Q: What does SevenNet-l3i5 (machine-learned potential) give for Zr7NbN8 (C2/m)?
A: The Voigt–Reuss–Hill shear modulus is 115.8 GPa, the Young's modulus E in the Hill approximation is 301.0 GPa, the Poisson's ratio (Voigt–Reuss–Hill average) is 0.300, the vL (polycrystal) is 7.492 km/s, the transverse elastic wave velocity in the polycrystal is 4.003 km/s and the Debye temperature from elastic constants is 579.6 K.

Task: estimate the DFT-PBEsol result for YbSnWO6 (No. 99).
Answer: enthalpy of formation -2.3 eV/atom

Task: estimate the DFT-PBE result for InNbO4 (P2/c) (+3.6% shear strain between [001] and [010]).
Answer: ΔE vs. the undeformed cell 3.298 meV atom⁻¹ and shear stress 2.338 GPa

Q: What does PBE+D3(BJ) give for Cd2AsCl (No. 156) (remark: without LO-TO splitting)?
A: The maximum zone-center phonon frequency (no LO-TO splitting) is 207 cm⁻¹.

Q: What does PET-MAD-S 1.6 (machine-learned potential) give for Ga2Al2PAs3 (No. 160)?
A: The enthalpy of formation is -0.5 eV/atom.

Task: estimate the DFT-PBEsol result for L12 Fe3Ni.
Answer: atomic volume 11 A^3/atom

Q: What does PW91 give for CsRbMnCl4 (No. 107) (ferromagnetic order) (remark: doubtful: it includes the strain energy of another functional's geometry)?
A: The enthalpy of formation is -1.7 eV/atom.

Q: What does DFT (LDA) give for ordered MgS0.2Te0.8 (No. 160)?
A: The enthalpy of formation is -0.9 eV/atom.

Q: What does SevenNet-0 (machine-learned potential) give for H2NiSO5 (No. 15) ([001] axis strained uniaxially by +1%)?
A: The ΔE vs. the undeformed cell is 0.230 meV atom⁻¹ and the applied uniaxial stress (σ > 0 for tension) is 0.745 GPa.

Task: estimate the DFT-PBEsol result for VMn5Co4 (P4/mmm) (remark: doubtful).
Answer: mean density of states in a window of roughly ±0.2 eV centred on EF 0.931 states/eV per atom, spin polarization ratio near the Fermi energy 66.14 % and highest spin magnetic moment among all atomic sites 2.793 μB

Q: What does rSCAN give for TaWMo2Ge4Si4 (Imm2)?
A: The mean density of states in a window of roughly ±0.4 eV centred on EF is 0.274 states/eV per atom.

Q: What does revPBE give for Mn3PtPdNi (No. 25) (remark: not the ground state)?
A: The net magnetization is 2.2 μ_B/atom.

Q: What does DFT-r2SCAN give for Mn6IrPd (No. 187) ([0001] axis strained uniaxially by -0.8%)?
A: The mean density of states in a window of roughly ±0.2 eV centred on EF is 0.738 states/eV per atom.

Task: estimate the MACE-MPA-0 (machine-learned potential) result for CoCuAl2 (No. 156).
Answer: enthalpy of formation -0.1 eV/atom

Q: What does WC give for Ta5MoN6 (No. 187) ((0001)-plane biaxial strain: -1.2%)?
A: The mean density of states in a window of roughly ±0.4 eV centred on EF is 0.184 states/eV per atom.

Q: What does HSE06@PBE give for a 2D sheet of Sn2PtS4Se2 (ε_biax = -1.6% in plane)?
A: The ionization potential (IP) is 6.7 eV.

As measured, CaTiO3 (cubic perovskite, Pm-3m) at ambient pressure has a = 3.897 Å (high-temperature phase, above 1634 K). As measured, CaTiO3 (perovskite, Pnma) at ambient pressure has a density of 4 g/cm³ (specific gravity).
Q: What does DFT-PBEsol give for cubic calcium titanium trioxide (at a pressure of 3 GPa)?
A: The cell length a is 3.829 Å, the ρ_calc is 4.021 g/cm³, the mean NN distance is 2.073 Å, the shortest center-to-vertex distance in the Ti coordination polyhedron is 1.915 Å, the longest Ti–neighbour distance in the first coordination sphere is 1.915 Å and the volume strain εV is -1.510 %.

Q: What does DFT-PBE give for Ag5BiS4Cl2 (No. 38)?
A: The atomic volume is 24 A^3/atom.

Task: estimate the PET-OMat-S (machine-learned potential) result for Zr3Ag4Ge2 (No. 189) (remark: without LO-TO splitting).
Answer: maximum zone-center phonon frequency (no LO-TO splitting) 212 cm⁻¹

Task: estimate the CHGNet 0.3.0 (machine-learned potential) result for VNbO4 (No. 7) ((001)-plane biaxial strain: -0.8%).
Answer: atomic volume 12 A^3/atom

When unstrained TiO2 (rutile, P42/mnm) is measured, the smallest direct gap is 3.2 eV.
Task: estimate the HSEsol result for rutile titanium(IV) oxide ((001)-plane biaxial strain: -3%).
Answer: calculated minimum direct band gap 3.357 eV

Q: What does DFT-PBEsol give for CoPdSi2 (No. 4) ((001)-plane biaxial strain: -3%)?
A: The atomic volume is 12 A^3/atom.

Q: What does DFT-r2SCAN give for PbAl2TiO6 (No. 155)?
A: The atomic volume is 10 A^3/atom.

Task: estimate the rev-vdW-DF2 result for HfSnS4 (No. 164) (in the HfSnSe4 lattice).
Answer: C33 2.11 GPa, C44 4.70 GPa and Poisson's ratio (Voigt–Reuss–Hill average) 0.104

Task: estimate the SevenNet-l3i5 (machine-learned potential) result for Pd3Ni3Si2 (No. 47) (remark: without LO-TO splitting).
Answer: maximum zone-center phonon frequency (no LO-TO splitting) 272 cm⁻¹

Q: What does PET-MAD-S 1.6 (machine-learned potential) give for In2GaAlN4 (No. 156)?
A: The enthalpy of formation is -0.5 eV/atom.

Task: estimate the RPBE result for TlScS2 (No. 194) ((0001)-plane biaxial strain: +1%).
Answer: ΔE vs. the undeformed cell 1.348 meV atom⁻¹ and mean biaxial stress (tension positive) 0.915 GPa

Q: What does DFT (LDA) give for Mn2Co4GeSb (R-3m) (-1% biaxial strain in the (0001) plane)?
A: The net magnetization is 1.3 μ_B/atom.

Q: What does DFT-PBE give for ordered TaAs0.5P0.5 (No. 44) ((001)-plane biaxial strain: -0.75%)?
A: The mean density of states in a window of roughly ±0.2 eV centred on EF is 0.136 states/eV per atom, the ΔE vs. the undeformed cell is 2.123 meV atom⁻¹ and the mean biaxial stress (tension positive) is -2.698 GPa.

Task: estimate the DFT-PBEsol result for Ba3Ca2Bi3 (P-4m2).
Answer: mean density of states in a window of roughly ±0.2 eV centred on EF 0.658 states/eV per atom

Task: estimate the HSE06@PBE result for lutetium orthoaluminate (LuAlO3) (No. 140).
Answer: calculated minimum direct band gap 5.876 eV

In experiments on FeSe (P63/mmc), the volume is 17.06 Å³/atom (diffraction).
Task: estimate the DFT-PBE result for NiAs-type iron monoselenide (remark: doubtful).
Answer: atomic volume 16 A^3/atom